Compound & Symmetry & Case & Functional & Remark & Volume [Å³/atom] & measured \\
\hline
SeS & P2 & - & PBE+D3(BJ) & - & 23.7 & - \\
monoclinic Sr$_{2}$GdAu$_{5}$S$_{6}$ & #12 & - & PBE+U & - & 22.6 & - \\
MgZnSiO4 & Imma & - & SevenNet-0 (machine-learned potential) & - & 9.9 & - \\
tetragonal PbZrO$_{3}$ (lead zirconate) & #99 & - & r2SCAN & - & 14.6 & PbZrO3 (Pbam): volume = 14.25 Å³/atom (300 K, diffraction) \\
tetragonal ordered Al$_{0.5}$Ga$_{0.5}$ & #123 & at 4 GPa & LDA & - & 15.5 & - \\
trigonal Ti$_{3}$O & #149 & (0001) plane strained biaxially by -1% & CHGNet 0.3.0 (machine-learned potential) & - & 13.6 & unstrained Ti3O (P-31c): volume = 13.72 Å³/atom (diffraction) \\
orthorhombic Ta$_{2}$W$_{2}$Mo & #42 & -0.8% uniaxial deformation along [001] & EAM (force field) & - & 16.5 & - \\
tetragonal ordered GeSe$_{0.5}$Te$_{0.5}$ & #123 & at 1.5 GPa & r2SCAN & - & 23.9 & - \\
GeBi4Te7 & P-3m1 & - & GFN1-xTB (tight binding) & - & 28.9 & - \\
rhombohedral ordered Sr$_{0.5}$Ca$_{0.5}$O & #166 & -1.2% uniaxial deformation along [0001] & PBE & - & 15.7 & - \\
tetragonal Pt$_{6}$AgZn & #123 & +1% uniaxial deformation along [100] & PBEsol & - & 14.9 & - \\
La2MgIn9 & P-3m1 & +1.5% biaxial strain in the (0001) plane & PBE & - & 27.6 & - \\
trigonal GePbCSn & #156 & - & PBE & - & 23.1 & - \\
trigonal ordered Ga$_{0.5}$Al$_{0.5}$As & #156 & (0001) plane strained biaxially by +3.6% & LAK & - & 25.2 & - \\
monoclinic FeCoB & #8 & +0.8% uniaxial deformation along [010] & PBEsol & - & 8.6 & - \\
trigonal ReRu$_{4}$Ir$_{3}$ & #156 & (11$\bar{2}$0) plane strained biaxially by -3% & PBEsol & - & 13.3 & - \\
rhombohedral NaInSe$_{2}$ & #166 & - & PBE & - & 24.9 & volume = 23.79 Å³/atom (diffraction) \\
monoclinic MgPdTe$_{4}$ & #14 & - & PBEsol & - & 26.4 & - \\
Ag5CuSn2 & Pm & +1% biaxial strain in the (001) plane & PET-OMat-S (machine-learned potential) & - & 18.8 & - \\
trigonal SnO$_{2}$ (tin dioxide) & #154 & - & LAK & - & 17.1 & SnO2 (P42/mnm): volume = 11.91 Å³/atom (diffraction) \\
tetragonal ScZnAlC$_{2}$ & #115 & at 6 GPa & PBEsol & - & 12.6 & - \\
FeZnSSe & Cm & - & MACE-MPA-0 (machine-learned potential) & doubtful & 20.9 & - \\
cubic ordered Sn$_{0.625}$Ge$_{0.375}$ & #215 & - & GFN1-xTB (tight binding) & - & 29.6 & - \\
Hf2TiNbN4 & Pmmm & -1% biaxial strain in the (100) plane & PET-OMat-S (machine-learned potential) & - & 10.9 & - \\